First-principles data

| crystal | space group | system | method | remark | result | experimental value |
|---|---|---|---|---|---|---|
| tetragonal GeO₄Si | P-42₁m | SL with (m, n) = (2, 2) | PBE+D3(BJ) | - | computed band gap Eg 2.50 eV | - |
| trigonal CoNiPd | P3m1 | - | EAM (force field) | - | C44 49.05 GPa; maximum phonon frequency at Γ (simulation cell) 263.0 cm^-1 | - |
| wurtzite AlP | P6₃mc | - | PW91 | - | volume 20.9 A^3/atom | - |
| trigonal AlCGaO | P3m1 | - | MACE-MPA-0 (machine-learned potential) | - | C44 52.42 GPa | - |
| ScInGaAlO6 | R3 | 1 + 1 superlattice | GW (G0W0@PBE) | - | computed band gap Eg 4.77 eV | - |
| S₂Sn | - | 2D sheet, 2L, θ = 180°, S atop Sn | PBE+D3(BJ) | - | unit cell dimension a 3.666 Å; average nearest-neighbour interatomic distance 2.584 Å; thickness between the outermost atoms 8.817 Å; vertical separation of the two layer centers 5.853 Å | - |
| In2TeSe | - | sheet, two layers, parallel, Se over a hollow | SevenNet-l3i5+D3(BJ) (machine-learned potential) | - | bilayer binding energy 0.253 J/m² | - |
| monoclinic Ge₂HfSi₂Ti₂Zr | Pm | SL with (m, n) = (1, 1) | GGA-PBE | - | formation enthalpy -0.73 eV per atom | - |
| hexagonal NW | P6₃/mmc | - | GGA-PBE | - | volume 10.3 A^3/atom | NW (P-6m2): volume 10.23 Å³/atom (diffraction) |
| C | - | 2D sheet, bilayer, parallel stacking, C above a hollow site | rVV10 | - | unit cell dimension a 2.471 Å; average nearest-neighbour interatomic distance 1.427 Å; thickness between the outermost atoms 3.414 Å; vertical separation of the two layer centers 3.414 Å | - |
| cubic CaIr₄Zr | F-43m | SL with (m, n) = (1, 1) | PET-OMAD-S (machine-learned potential) | - | formation enthalpy -0.54 eV per atom | - |
| NbSe₂ | - | 2D sheet, two monolayers in the same orientation, selenium above selenium | GGA-PBE | - | work function φ 5.53 eV | - |
| monoclinic AsGa₄N₂P | P2₁ | SL with (m, n) = (2, 2) | GGA-PBEsol | - | average nearest-neighbor distance around P (CN = 4) 2.305 Å; average nearest-neighbor distance around As (CN = 4) 2.382 Å | - |
| orthorhombic Nb₂Si₄TiV | Pmm2 | - | MACE-MPA-0 (machine-learned potential) | doubtful: it relaxed to a cell whose proportions differ from the given one's by over 8% | formation enthalpy -0.36 eV per atom | - |
| Hf3ZrSiCN2 | P1 | 2 + 2 superlattice | GGA-PBEsol | - | average nearest-neighbor distance around Si (CN = 6) 2.632 Å | - |
| GaBP2O8 | P-4 | 1 + 1 superlattice | GGA-PBEsol | - | ρ_calc 2.995 g cm⁻³; average nearest-neighbour interatomic distance 1.536 Å; unit cell dimension a 4.522 Å; unit-cell edge length c 7.334 Å; average nearest-neighbor distance around Ga (CN = 4) 1.811 Å; average nearest-neighbor distance around B (CN = 4) 1.483 Å | - |